DFT results

FeNiB₂ (space group No. 119), biaxial ε∥ = -3.6%, (001) plane by PET-OMat-S (machine-learned potential) => volume 7.7 Å³/atom
La₂NiAlO₆ (space group No. 123) by MACE-MPA-0 (machine-learned potential) => elastic constant C44 117.0 GPa
MnFeC2O6 (space group R-3) by MACE-MPA-0 (machine-learned potential) => bulk modulus 101 GPa
Sb₂S₃, 2D slab, biaxially strained in plane by -1% by BLYP+D3 => energy relative to the unstrained cell 0.696 meV/atom, mean in-plane stress, positive in tension -0.464 N/m
ScCd₂ (space group No. 227) by GGA-PBEsol => density of states within about 0.2 eV of the Fermi level 1.118 states/eV per atom
TaSnS2 (space group P63/mmc) by PET-MAD-S 1.6 (machine-learned potential) => lowest optical phonon at the zone centre (negative if imaginary) 15.78 cm⁻¹
AuIn₂Sn₂Sb (space group No. 160), biaxial ε∥ = -1.2%, (0001) plane by r²SCAN => strain normal to the (0001) plane 0.854 %
Cu₂Cd₂N (space group No. 123) by AM05 (remark: doubtful: it relaxed to a cell whose proportions differ from the given one's by over 8%) => volume 14.8 Å³/atom
GaIn₂AlO₆ (space group No. 146) by SevenNet-l3i5 (machine-learned potential) (remark: without LO-TO splitting) => highest zone-center phonon frequency 638 cm-1
In₃AsSb₂ (space group No. 44), uniaxially strained by +0.75% along [100] by MACE-MPA-0 (machine-learned potential) => energy relative to the unstrained cell 0.300 meV/atom, uniaxial stress, positive in tension 0.373 GPa
wurtzite GaN (space group No. 186), +4.5% biaxial strain parallel to (0001), zero out-of-plane strain by GW (G₀W₀@PBE) => calculated smallest direct gap 1.652 eV; vs measured: unstrained GaN (wurtzite, P63mc): band gap 3.51 eV (2 K)
epsilon-Au₃In by GGA-PBE => lattice constant a 4.786 Å, lattice constant b 6.038 Å, lattice constant c 5.246 Å, density 15.46 g/cm³, mean distance to the nearest neighbour 2.957 Å; vs measured: a = 4.746, b = 5.864, c = 5.168 Å (X-ray diffraction, on the paper's own axes)
Sr₂PbSnO₆ (space group No. 123) by GGA-PBE (remark: doubtful: it includes the strain energy of another functional's geometry) => formation energy -1.81 eV/atom
SnTiO2 (space group R-3m) by GGA-PBEsol => mean Fermi velocity 4.439 10⁵ m/s
HfNb5N6 (space group C2/m), +1.5% uniaxial strain along [100] by GGA-PBE => volume 11.1 Å³/atom
Al₃BN₄ (space group No. 215), biaxial ε∥ = +2.4%, (001) plane by GGA-PBEsol => static dielectric constant 10.3
GeSe, 2D slab, uniaxially strained by +3% along a shortest lattice vector, transverse dimensions unchanged by GGA-PBEsol (remark: doubtful) => hole mass (harmonic mean over directions) 0.156 m_e
LaNbO₄ (space group No. 13), keeping the YNbO₄ lattice by r²SCAN => elastic Debye temperature 477.2 K
Cd₂AsBr (space group No. 156) by SevenNet-0 (machine-learned potential) => lowest optical phonon at the zone centre (negative if imaginary) 34.30 cm⁻¹
HfZrTiN3 (space group P3m1), -1.5% biaxial strain in the (0001) plane by GGA-PBE => density of states within about 0.2 eV of the Fermi level 0.350 states/eV per atom, energy relative to the unstrained cell 7.136 meV/atom, mean in-plane stress, positive in tension -6.911 GPa
Sn₂BiNbO₆ (space group No. 38) by r²SCAN+rVV10 (remark: doubtful) => mean electron effective mass 1.40 m_e
InGaPAs (space group No. 25), +1.5% biaxial strain parallel to (001), zero out-of-plane strain by LDA => lowest optical phonon at the zone centre (negative if imaginary) 66.33 cm⁻¹
ScVSi₂ (space group No. 51), at 7.5 GPa by MACE-MPA-0 (machine-learned potential) => volume 13.9 Å³/atom
GeBiGaS₄ (space group No. 119), at 0.5 GPa by LAK (remark: doubtful: so small a gap may close between the k-points) => calculated band gap 0.04 eV